Computed values

Q: What does r2SCAN meta-GGA give for TiNb<sub>2</sub>Si<sub>2</sub> (P4/mbm, No. 127)?
A: The lattice constant a is 6.666 Å, the lattice constant c is 3.491 Å, the density is 6.205 g/cm³, the mean distance to the nearest neighbour is 2.513 Å, the shortest distance from Nb to its first shell of neighbours is 2.574 Å and the longest distance from Nb to its first shell of neighbours is 2.668 Å.

Q: What does r2SCAN meta-GGA give for Ba<sub>3</sub>Au<sub>2</sub>Zn<sub>2</sub>P<sub>4</sub> (P-3m1, No. 164) (-3% isotropic strain within the (0001) plane)?
A: The lattice constant a is 4.190 Å, the lattice constant c is 17.00 Å, the density is 6.817 g/cm³, the mean distance to the nearest neighbour is 2.680 Å, the shortest distance from Ba to its first shell of neighbours is 3.216 Å and the longest distance from Ba to its first shell of neighbours is 3.675 Å.

Q: What does HSE06 hybrid DFT give for 3R-AgGaO<sub>2</sub> (+0.8% [0001] uniaxial strain)?
A: The lattice constant a is 2.997 Å, the lattice constant c is 18.72 Å, the density is 7.169 g/cm³, the mean distance to the nearest neighbour is 2.030 Å, the shortest distance from Ag to its first shell of neighbours is 2.111 Å and the longest distance from Ag to its first shell of neighbours is 2.111 Å.
Measurements on unstrained AgGaO2 (3-layer polytype, R-3m) find a = 2.989, c = 18.523 Å (powder XRD).

Q: What does DFT (PBEsol) give for BaCo<sub>2</sub>Si (P6<sub>3</sub>/mmc, No. 194)?
A: The lattice constant a is 4.026 Å, the lattice constant c is 11.03 Å, the density is 6.074 g/cm³, the mean distance to the nearest neighbour is 2.495 Å, the shortest distance from Co to its first shell of neighbours is 2.335 Å and the longest distance from Co to its first shell of neighbours is 2.365 Å.

Task: estimate the HSE06 hybrid DFT result for Mg<sub>3</sub>Zn<sub>3</sub>S<sub>2</sub>Se<sub>4</sub> (P3m1, No. 156).
Answer: lattice constant a 4.052 Å, lattice constant c 19.81 Å, density 3.828 g/cm³, mean distance to the nearest neighbour 2.451 Å, shortest distance from S to its first shell of neighbours 2.352 Å and longest distance from S to its first shell of neighbours 2.459 Å

Q: What does r2SCAN meta-GGA give for ordered Si<sub>0.5</sub>Ge<sub>0.375</sub>Sn<sub>0.125</sub> (Pmm2, No. 25) (+1.5% isotropic strain within the (010) plane)?
A: The lattice constant a is 4.062 Å, the lattice constant b is 7.967 Å, the lattice constant c is 5.740 Å, the density is 4.014 g/cm³, the mean distance to the nearest neighbour is 2.437 Å and the shortest distance from Sn to its first shell of neighbours is 2.570 Å.

Task: estimate the r2SCAN meta-GGA result for Mo<sub>4</sub>CrMn<sub>3</sub> (P4/mmm, No. 123) (+3% isotropic strain within the (001) plane) (remark: doubtful).
Answer: lattice constant a 3.124 Å, lattice constant c 11.85 Å, density 8.625 g/cm³, mean distance to the nearest neighbour 2.648 Å, shortest distance from Cr to its first shell of neighbours 2.635 Å and longest distance from Cr to its first shell of neighbours 2.635 Å

Task: estimate the DFT (PBEsol) result for CuAl2-type FeSn<sub>2</sub> (-2.4% isotropic strain within the (001) plane).
Answer: lattice constant a 6.280 Å, lattice constant c 5.326 Å, density 9.274 g/cm³, mean distance to the nearest neighbour 2.688 Å, shortest distance from Sn to its first shell of neighbours 2.701 Å and longest distance from Sn to its first shell of neighbours 3.362 Å
Experiment gives unstrained FeSn2 (C16, I4/mcm) a = 6.542, c = 5.326 Å.

Task: estimate the r2SCAN meta-GGA result for Mo2IrPt5 (Amm2) (-2% biaxial strain in the (001) plane).
Answer: lattice constant a 4.494 Å, lattice constant b 5.390 Å, lattice constant c 9.799 Å, density 19.02 g/cm³, mean distance to the nearest neighbour 2.676 Å and shortest distance from Mo to its first shell of neighbours 2.695 Å

Q: What does r2SCAN meta-GGA give for Ti<sub>2</sub>Rh<sub>2</sub>Co<sub>2</sub>ZnAl (P-4m2, No. 115) (P-4m2 atomic arrangement with 67% mixed pairs)?
A: The lattice constant a is 4.093 Å, the lattice constant c is 6.229 Å, the density is 8.143 g/cm³ and the mean distance to the nearest neighbour is 2.561 Å.

Q: What does r2SCAN meta-GGA give for orthorhombic perovskite ZnGeO<sub>3</sub>?
A: The lattice constant a is 5.083 Å, the lattice constant b is 7.324 Å, the lattice constant c is 5.002 Å, the density is 6.635 g/cm³ and the mean distance to the nearest neighbour is 1.918 Å.

Q: What does DFT (PBEsol) give for LaYScAlO<sub>6</sub> (R3, No. 146) (-0.8% isotropic strain within the (0001) plane)?
A: The lattice constant a is 5.465 Å, the lattice constant c is 13.36 Å, the density is 5.706 g/cm³, the mean distance to the nearest neighbour is 1.997 Å, the shortest distance from Al to its first shell of neighbours is 1.897 Å and the longest distance from Al to its first shell of neighbours is 1.917 Å.

Task: estimate the rev-vdW-DF2 result for BrI (F-43m, No. 216) (remark: doubtful).
Answer: lattice constant a 7.346 Å

Task: estimate the HSE06 hybrid DFT result for Rb2Te5 (C2/m).
Answer: lattice constant a 11.74 Å, lattice constant b 9.345 Å, lattice constant c 5.781 Å, density 4.734 g/cm³, mean distance to the nearest neighbour 3.080 Å and β of the conventional cell 116.5 °
Experiment gives it a = 12.144, b = 9.124, c = 5.75 Å (experimental cell quoted from ICSD 30734, on the paper's own axes).

Q: What does r²SCAN+D3(BJ) give for A7 P (R-3m) (-1% uniaxial strain along [1-100])?
A: The lattice constant a is 3.417 Å, the lattice constant c is 9.060 Å, the density is 3.346 g/cm³, the mean distance to the nearest neighbour is 2.271 Å, the shortest distance from P to its first shell of neighbours is 2.271 Å and the longest distance from P to its first shell of neighbours is 2.290 Å.
In the lab, unstrained P (cubic P4, I-43m) shows a density of 1820 kg/m³ (298 K).

Task: estimate the HSE06 hybrid DFT result for CuAlS2 (P42/m) (remark: doubtful: the cell may not be fully relaxed).
Answer: lattice constant a 5.906 Å, lattice constant c 5.916 Å and density 2.489 g/cm³
In experiments on CuAlS2 (chalcopyrite, I-42d), the density is 3.47 g/cm³.